Simulation summary

MgHgZnS3 in P3m1, -2.4% biaxial strain in the (0001) plane by MACE-MPA-0 (machine-learned potential) → volume per atom 23 Å^3/atom
caesium dihydrogen arsenate in P21/m, No. 11, uniaxial strain ε = +1% along [100] by MACE-MPA-0 (machine-learned potential) → volume per atom 17 Å^3/atom [experimental value: unstrained CsH2AsO4 (Fdd2): volume 15.72 Å³/atom (diffraction)]
CoFe2Mn in P-6m2, No. 187 by PET-OMat-S (machine-learned potential) → volume per atom 10 Å^3/atom
ordered GaSe0.75S0.25 in P3m1, No. 156, (0001) biaxial strain, ε = +2% by PBE+D3(BJ) → volume per atom 24 Å^3/atom
1T-stannic selenide in P-3m1, No. 164, (0001) biaxial strain, ε = -2% by LDA+SOC → volume per atom 24 Å^3/atom [experimental value: unstrained SnSe2 (P-3m1): volume 25.73 Å³/atom (diffraction)]
IrSn2 in Fm-3m, at 2 GPa by GGA-PBE → volume per atom 22 Å^3/atom [experimental value: IrSn2 (Fm-3m) at ambient pressure: volume 21.22 Å³/atom (diffraction)]
ordered In0.25Ga0.75N in Pm, No. 6 by PET-OMAD-S (machine-learned potential) → volume per atom 12 Å^3/atom
TiSiC2 in P3m1, +1% biaxial strain in the (0001) plane by GGA-PBEsol → volume per atom 12 Å^3/atom
InGa3O6 in R3 by SevenNet-0 (machine-learned potential) → volume per atom 11 Å^3/atom
SiGe in Pmma by MACE-MPA-0 (machine-learned potential) → volume per atom 22 Å^3/atom
Ni3GeO4 in Cm, No. 8, uniaxial strain ε = -2% along [001] by rev-vdW-DF2 → volume per atom 10 Å^3/atom
NbAlN2 in P-3m1, -1.2% biaxial strain in the (0001) plane by MACE-MPA-0 (machine-learned potential) → volume per atom 10 Å^3/atom